* Ca₃SrS in Pm-3m, cubic: PET-OMAD-S (machine-learned potential) mean atomic volume 35.9 A^3/atom
* naquite (iron monosilicide), 16 GPa: PET-OMAD-S (machine-learned potential) mean atomic volume 10.0 A^3/atom
* Hf₂SnPtS₈ in P2/m, monoclinic: PBE+D3(BJ) mean atomic volume 21.0 A^3/atom
* GeSi₅N₈ in Pm, monoclinic, uniaxial [010] strain of +1%: GFN1-xTB (tight binding) mean atomic volume 11.6 A^3/atom
* Mo2S3Se in P3m1, -2% uniaxial strain along [0001]: vdW-DF-cx mean atomic volume 18.0 A^3/atom
* CoSi (cobalt monosilicide) in Fm-3m, cubic: PBEsol mean atomic volume 12.2 A^3/atom
* Ni₂PAs in C2/m, monoclinic, 2 GPa: PBEsol mean atomic volume 12.9 A^3/atom
* GeSi₂C₂Sn in Cm, monoclinic: optB88-vdW mean atomic volume 15.7 A^3/atom
* Pb₂TiSnO₆ in Pmm2, orthorhombic, 8 GPa: MACE-MPA-0 (machine-learned potential) mean atomic volume 12.9 A^3/atom
* AlH3 in R-3c: MACE-MPA-0 (machine-learned potential) mean atomic volume 8.9 A^3/atom [measured: AlH3 (Pnnm): volume = 9.52 Å³/atom (293 K, diffraction)]
* Sr2TiIrO6 in P4/mmm: LDA mean atomic volume 11.7 A^3/atom
* Heusler LiAg₂Sn: PBE mean atomic volume 18.7 A^3/atom [measured: volume = 17.90 Å³/atom (293 K, diffraction)]
* ZrSi₃C₂Ge₂ in Pmm2, orthorhombic: PBEsol mean atomic volume 15.9 A^3/atom
* HfSn₃Se₈ in Cmmm, orthorhombic, 1.5 GPa: PET-MAD-S 1.6 (machine-learned potential) mean atomic volume 25.0 A^3/atom
* InAl₂F₉ in P4/mmm, tetragonal, 1.5 GPa: PBEsol mean atomic volume 13.8 A^3/atom
* CsRbSn₂I₆ in P4/mmm, tetragonal, 2 GPa: PBEsol mean atomic volume 42.4 A^3/atom
* CdHg₂Te₃ in P3m1, trigonal: Stillinger-Weber (force field) mean atomic volume 33.8 A^3/atom
* BP (boron phosphide) in P6₃/mmc, hexagonal, 3 GPa: rev-vdW-DF2 mean atomic volume 14.7 A^3/atom [measured: BP (F-43m) at ambient pressure: volume = 11.68 Å³/atom (diffraction)]
* Zr₄Al₂CN in P-3m1, trigonal: PET-OMat-S (machine-learned potential) mean atomic volume 17.0 A^3/atom
* cubic vanadium mononitride: GFN1-xTB (tight binding) mean atomic volume 8.3 A^3/atom [measured: volume = 8.77 Å³/atom (diffraction)]
* Sr₂HfTiO₆ in Amm2, orthorhombic: PBE mean atomic volume 13.4 A^3/atom
* BiSb (bismuth antimonide) in P2/c, monoclinic, under biaxial strain of +1% in the (001) plane: AM05 mean atomic volume 34.1 A^3/atom
* HgZn₂SeTe₂ in P3m1, trigonal: r2SCAN mean atomic volume 28.6 A^3/atom
* Al₄SbAs₃ in P-43m, cubic: r2SCAN mean atomic volume 24.4 A^3/atom
* PbGeSi₂O₈ in P3m1, trigonal: PET-OMat-S (machine-learned potential) mean atomic volume 21.6 A^3/atom
* MgCd2S3 in I-4m2: LDA mean atomic volume 23.1 A^3/atom
* ZrTaC₂ in R-3m, rhombohedral, uniaxial [0001] strain of -1%: MACE-MPA-0 (machine-learned potential) mean atomic volume 12.0 A^3/atom
* W₃Mo₂ in Fmmm, orthorhombic, under biaxial strain of -1% in the (001) plane: PBEsol mean atomic volume 15.4 A^3/atom
* In₂AlGaSb₄ in P3m1, trigonal: PBEsol mean atomic volume 31.8 A^3/atom
* InGaSeTe in Ima2, orthorhombic, under biaxial strain of -1.2% in the (001) plane: PET-OMat-S (machine-learned potential) mean atomic volume 29.3 A^3/atom
* GeC (germanium carbide) in Pmma, orthorhombic: r2SCAN mean atomic volume 12.2 A^3/atom
* Cs₂HfCl₃I₃ in R3m, rhombohedral: SevenNet-l3i5 (machine-learned potential) mean atomic volume 42.7 A^3/atom